DFT results

Au2In2Sb (P3m1), at 1 GPa / PBEsol / average volume per atom: 23.5 Å3/atom
orthorhombic W3Nb3Pt2 (#25) / TM / average volume per atom: 16.3 Å3/atom
trigonal ZrVSnSe6 (#156) / rev-vdW-DF2 / average volume per atom: 23.8 Å3/atom
tetragonal CClSb (#107), at 1.5 GPa / rVV10 / average volume per atom: 29.5 Å3/atom
tetragonal AgLiCdSiS4 (#82) / r2SCAN / average volume per atom: 21.3 Å3/atom
tetragonal Fe6CoPt2Ni (#99), at 7.5 GPa / r2SCAN / average volume per atom: 12.1 Å3/atom
tetragonal In4GeBi2Te (#121) / PBEsol / average volume per atom: 35.0 Å3/atom
MgHgCdS3 (P3m1) / PBEsol / average volume per atom: 24.3 Å3/atom
monoclinic Ni7Zn3 (#12), non-spin-polarized / PBEsol / average volume per atom: 11.0 Å3/atom
orthorhombic La2Mg6SiGe (#38) / HISS / average volume per atom: 24.3 Å3/atom
tetragonal HfMn2P2 (#139) / LDA / average volume per atom: 12.5 Å3/atom
hexagonal LaFe2Pb (#194) / LDA / average volume per atom: 20.5 Å3/atom
orthorhombic TlPbI2Br (#47), at 1.5 GPa / PET-OMAD-S (machine-learned potential) / average volume per atom: 37.4 Å3/atom
hexagonal La3Sb2Te (#194) / PET-MAD-S 1.6 (machine-learned potential) / average volume per atom: 35.2 Å3/atom
rhombohedral Sc3Ag3CrSe8 (#166) / PBEsol / average volume per atom: 21.7 Å3/atom
orthorhombic Sr3As2 (#71) / PET-OMat-S (machine-learned potential) / average volume per atom: 40.8 Å3/atom
triclinic C4Cl4S3 (#2), (001) in-plane biaxial strain of -0.75% / r2SCAN+D3(BJ) / average volume per atom: 20.5 Å3/atom [measured: unstrained C4Cl4S3 (P-1): volume 21.18 Å³/atom (180 K, diffraction)]
monoclinic Ca4BiTe2Br (#3) / PET-OMat-S+D3(BJ) (machine-learned potential) / average volume per atom: 31.1 Å3/atom
tetragonal Rb2NaAuH6 (#139) / TPSSh / average volume per atom: 18.1 Å3/atom
orthorhombic WRu2Pt (#38), (001) in-plane biaxial strain of -1% / PBEsol / average volume per atom: 14.2 Å3/atom
monoclinic K2Ga2As3 (#14) / HSE06 / average volume per atom: 26.5 Å3/atom [measured: volume 25.95 Å³/atom (diffraction)]
rhombohedral MgLa2TaO6 (#148) / PET-MAD-S 1.6 (machine-learned potential) / average volume per atom: 12.6 Å3/atom
rock salt RbH (#225) / PET-OMat-S (machine-learned potential) / average volume per atom: 27.7 Å3/atom [measured: volume 27.50 Å³/atom (diffraction)]
monoclinic Cu2GeTe3 (#8) / HSE06 / average volume per atom: 27.2 Å3/atom
rhombohedral COSe (#160) / HSE06+D3 / average volume per atom: 25.6 Å3/atom
cubic Pd6Cu2B (#225), (001) in-plane biaxial strain of +2% / MACE-MPA-0 (machine-learned potential) / average volume per atom: 14.3 Å3/atom
tetragonal W3MoCu2Al10 (#123), (001) in-plane biaxial strain of +1% / PBEsol / average volume per atom: 14.7 Å3/atom
scheelite-type ScVO4 (#88), uniaxial strain ∥ [110]: -2.4% / HSE06 / average volume per atom: 10.4 Å3/atom [measured: unstrained ScVO4 (I41/amd): volume 11.72 Å³/atom (diffraction)]
YGaCO (R-3m) / SCAN+rVV10 / average volume per atom: 13.6 Å3/atom
rhombohedral GeSb6S10 (#166), (0001) in-plane biaxial strain of -1.5% / rev-vdW-DF2 / average volume per atom: 23.4 Å3/atom
tetragonal Ti2NbCu12 (#87) / PBEsol / average volume per atom: 12.3 Å3/atom
InGaAsSb (P4/mmm) / optB88-vdW / average volume per atom: 25.0 Å3/atom